First-principles data

At the PET-OMAD-S+D3(BJ) (machine-learned potential) level, InGaAl4N6 [R3] shows a volume of 11.2 Å³/atom. At the SevenNet-0+D3(BJ) (machine-learned potential) level, ordered Ca3Si0.25Ge0.75O [#25] shows a volume of 20.4 Å³/atom. At the DFT (PBE) level, La4PN3 [Pm-3m] shows a volume of 21.2 Å³/atom. According to DFT (PBEsol), Ag2Se [#225] has a volume of 20.8 Å³/atom. In the lab, Ag2Se (P212121) shows a volume of 19.80 Å³/atom (diffraction). At the PET-OMat-S (machine-learned potential) level, PdPtGeSi [#31] shows a volume of 16.0 Å³/atom. At the MEAM (force field) level, Pt2Mo-type VNi2 [Immm] (remark: doubtful: it relaxed to a cell whose proportions differ from the given one's by over 8%) shows a volume of 12.1 Å³/atom. In experiments on it, the volume is 11.57 Å³/atom (diffraction). At the DFT (PBE) level, Ta3Hf4TiSi8 [#25] shows a volume of 16.8 Å³/atom. At the PET-OMat-S (machine-learned potential) level, CoIr3 [#221] shows a volume of 13.6 Å³/atom. According to r2SCAN meta-GGA, AgNiIn [#107] has a volume of 16.0 Å³/atom. At the PET-OMat-S (machine-learned potential) level, Mn4Pt5Ni7 [#35] shows a volume of 12.9 Å³/atom. According to PET-MAD-S 1.6 (machine-learned potential), ordered In0.5Ga0.5BSb2 [#8] has a volume of 24.4 Å³/atom. According to MACE-MPA-0 (machine-learned potential), Mg5HgSTe2Se3 [#8] has a volume of 29.4 Å³/atom.